First-principles data

At the r²SCAN+D3(BJ) level, Bi substituting for Te (site 2 of 2) in TaTe2H [R3m] (1 in 32) shows a theoretical widest gap near the Fermi level of 1.014 eV and a theoretical gap between filled and empty levels of 0.000 eV.

At the DFT-HSE06 level, the Vac_Te^0 defect (site 3 of 3) in Cd2Mg2SeTe3 [R3m, no. 160] (32-atom cell) shows a theoretical widest gap near the Fermi level of 1.309 eV and a theoretical gap between filled and empty levels of 1.309 eV.

According to DFT-HSE06, the Pb_Y defect in AlSc4YN6 [P2/m, no. 10] (1 in 4) has a theoretical widest gap near the Fermi level of 1.368 eV and a theoretical gap between filled and empty levels of 0.000 eV.

At the DFT-HSE06 level, Er substituting for Ga (next to 4 P) in Ga8P3As3Sb2 [Amm2] (1 in 16) shows a theoretical widest gap near the Fermi level of 0.891 eV, a theoretical gap between filled and empty levels of 0.891 eV, a net spin moment of the cell of 3 μB and a largest spin moment on one atom of 3.007 μB.

At the AM05 level, a neutral Te-on-Hg antisite (site 3 of 3) in MgCd3Hg3Te7 [Cm] (42-atom cell) shows a theoretical widest gap near the Fermi level of 0.318 eV and a theoretical gap between filled and empty levels of 0.318 eV.

According to DD-r²SCANH, Al2Ga3P4Sb [Imm2, no. 44] has a theoretical widest gap near the Fermi level of 1.607 eV and a theoretical gap between filled and empty levels of 1.607 eV.

At the DFT-HSE06 level, Cd substituting for Tl in TlCuHfSe3 [Cmcm] (16.7% Cd) shows a theoretical widest gap near the Fermi level of 0.615 eV and a theoretical gap between filled and empty levels of 0.000 eV.

According to r²SCAN+rVV10, Sn substituting for Ti (site 2 of 2) in La4Ti3O12 [R-3] (1 in 6) has a theoretical widest gap near the Fermi level of 3.515 eV and a theoretical gap between filled and empty levels of 3.515 eV. Measurements on La4Ti3O12 (R-3) find an optical gap of 3.9 eV (at an unstated temperature, from a diffuse-reflectance Tauc plot, on a powder).

According to DFT-HSE06, ZrSc2BaO6 [Pmn21, no. 31] has a theoretical widest gap near the Fermi level of 5.671 eV and a theoretical gap between filled and empty levels of 5.671 eV.

At the DFT-HSE06 level, a neutral Al vacancy (next to 4 P) in InAl3P2As2 [P-4m2] (32-atom cell) (remark: doubtful: the moment doesn't fit the electron count, so bands are partly filled on this k-mesh) shows a theoretical widest gap near the Fermi level of 1.497 eV, a theoretical gap between filled and empty levels of 0.000 eV, a net spin moment of the cell of 0.500 μB and a largest spin moment on one atom of 0.097 μB.

At the DFT (LDA) level, Ga5Al3Se4S4 [P3m1] shows a theoretical widest gap near the Fermi level of 0.892 eV and a theoretical gap between filled and empty levels of 0.892 eV.

According to DFT-r2SCAN, the Mn_Ga defect in cubic gallium(III) antimonide (1 in 16) has a theoretical widest gap near the Fermi level of 0.303 eV and a theoretical gap between filled and empty levels of 0.000 eV. When undoped GaSb (F-43m) is measured, the band gap is 0.8 eV (80 K, optical absorption edge).